{"formula": "B1 AlN", "xc": "CHGNet 0.3.0+D3(BJ) (machine-learned potential)", "volume [Å³ per atom]": 8.1, "lab value": "AlN (P63mc): volume 10.43 Å³/atom (diffraction)"}
{"formula": "YInV2O8", "sg": "I-4", "xc": "DFT-PBEsol", "longitudinal speed of sound in a polycrystal [km/s]": 6.475, "transverse speed of sound in a polycrystal [km/s]": 3.049, "elastic Debye temperature [K]": 455.6}
{"formula": "TiSb2", "case": "(101) thin film, approximately 11 Å thick, with Sn on the outermost Sb sites", "xc": "DFT-r2SCAN", "work function [eV]": 4.11}
{"formula": "Si9Ge3N16", "sg": "P1", "xc": "PET-OMat-S (machine-learned potential)", "transverse speed of sound in a polycrystal [km/s]": 5.680, "elastic Debye temperature [K]": 840.3}
{"formula": "In2GaSb3", "sg": "Imm2", "case": "(010) face, thickness t = 13.5 Å", "xc": "PET-OMAD-S (machine-learned potential)", "surface energy [J/m²]": 0.44}
{"formula": "CdZnSSe", "sg": "R3m", "case": "(11-20) face, thickness t = 6.0 Å", "xc": "DFT-PBEsol", "ionization potential [eV]": 5.78}
{"formula": "TaNb3AsP3", "sg": "Cm", "case": "(010) face, thickness t = 6.7 Å", "xc": "DFT-PBE", "mean distance to the nearest neighbour [Å]": 2.472, "distance between the film's outermost nuclei [Å]": 5.478, "shortest distance between two atoms [Å]": 2.392}
{"formula": "Pb4S2SeTe", "sg": "R3m", "case": "neutral Te antisite on the S site (Te_S) (site 2 of 2), 32-atom supercell, referenced to the pure elements", "xc": "MACE-MPA-0 (machine-learned potential)", "defect formation energy [eV]": 0.43}
{"formula": "MnO", "case": "(001) thin film, approximately 11 Å thick, with Co on the outermost Mn sites", "xc": "PW91", "density of states within about 0.2 eV of the Fermi level [states/eV per atom]": 0.615, "spin polarisation near the Fermi level [%]": -17.42, "largest spin moment on one atom [μB]": 4.096}
{"formula": "Co2Ni4P3", "sg": "Amm2", "xc": "DFT-PBE", "energy of formation [eV per atom]": -0.52}
{"formula": "Nb2Al5Ga", "sg": "C222", "xc": "MACE-MPA-0 (machine-learned potential)", "volume [Å³ per atom]": 15.5}
{"formula": "TiMoS2Se2", "sg": "P3m1", "case": "P at the Se position (P_Se) (next to 3 Ti), 1-in-8 replacement", "xc": "GFN1-xTB (tight binding)", "remark": "doubtful: it relaxed to a cell whose proportions differ from the given one's by over 8%", "density of states within about 0.4 eV of the Fermi level [states/eV per atom]": 0.516}
{"formula": "RuNi", "sg": "R-3m", "xc": "DFT-r2SCAN", "density of states within about 0.2 eV of the Fermi level [states/eV per atom]": 1.223, "mean Fermi velocity [10⁵ m/s]": 3.964}
{"formula": "InGaS2", "sg": "Pmn21", "case": "neutral In vacancy (V_In), cell size N_atoms = 32", "xc": "DFT-r2SCAN", "remark": "doubtful: the moment doesn't fit the electron count, so bands are partly filled on this k-mesh", "net spin moment of the cell [μB]": 0.855, "largest spin moment on one atom [μB]": 0.238}
{"formula": "CsCl-type CsBr", "sg": "Pm-3m", "xc": "PBE+D3", "computed widest gap near the Fermi level [eV]": 4.636, "computed gap between filled and empty levels [eV]": 4.636, "lab value": "band gap 7.3 eV"}
{"formula": "CdZnO2", "sg": "R3m", "case": "(11-20) face, thickness t = 6.9 Å", "xc": "PBEsol+D3", "electron affinity [eV]": 4.54}